DFT results

| formula | symmetry | system | theory | remark | result | expt. |
|---|---|---|---|---|---|---|
| filled skutterudite P₁₂Ru₄Th | - | - | r²SCAN | - | magnetization M 0.00 Bohr magnetons per atom | - |
| PbO₂ (plumbic oxide) | P3̄m1, No. 164 | - | r²SCAN | - | magnetization M 0.00 Bohr magnetons per atom | - |
| ZrRuSi | P-62m | wavelength: 633, thickness: 10 | r2SCAN, for the best-conducting or the mean polarisation | above a zero of ε1 at 1.47 eV that is too damped to count | first plasmon energy Ep (best-conducting or mean polarisation) 20.11 eV | - |
| AgBaP | P6₃/mmc, No. 194 | - | HSE | - | calculated smallest direct gap 1.19 eV | - |
| BaGa2Si2O8 | C2/c | - | r²SCAN | - | static relative permittivity 7.9 | BaGa2Si2O8 (phase not stated): static permittivity 7.6 (ceramic, microwave frequency) |
| rock-salt strontium monoxide | Fm3̄m, No. 225 | - | r2SCAN+rVV10 | - | heat of formation -3.04 eV per atom | formation enthalpy -592 kJ/mol (298 K, Kubaschewski thermochemical tables) |
| LaAc3Ni2Pd2 | Pmm2 | - | GGA-PBEsol | - | ω_log 7.6 meV; λL (clean limit) 57 nm; clean-limit coherence length 963 nm; λep⟨(ħω)²⟩ 39 meV² | - |
| K2AgNbO4 | Amm2 | - | r2SCAN, of the electrons alone, at long wavelengths | - | refr. index 2.118; Δn 0.242 | - |